1. monoclinic SnSSe (C2/c): HISS calculated bandgap energy 2.11 eV; vs experimental value: SnSSe (alloy, P-3m1): band gap = 1.59 eV (nanostructure, diffuse reflectance)
2. cubic Fr₂KYBr₆(110) surface (Fm3̄m), slab thickness = 12.4 Å: PBEsol calculated bandgap energy 3.88 eV
3. monoclinic VSnSe₄ (C2/m): HSE06+D3(BJ) calculated bandgap energy 0.00 eV
4. tetragonal Mg₂SeS (P4̄m2): SCAN calculated bandgap energy 3.46 eV
5. rhombohedral Ti₂Mo₅(0001) surface (R3̄m), slab thickness = 19.1 Å: HSE06 calculated bandgap energy 0.00 eV
6. monoclinic ZrSn₂S₅Se (Cm), ultrathin sheet, number of layers: 1: LDA calculated bandgap energy 0.44 eV
7. tetragonal TiSnO₄ (I4₁md): HSE06 calculated bandgap energy 3.46 eV
8. monoclinic Sn₃PbO₈ (Pm): GW (G₀W₀@r²SCAN) calculated bandgap energy 1.49 eV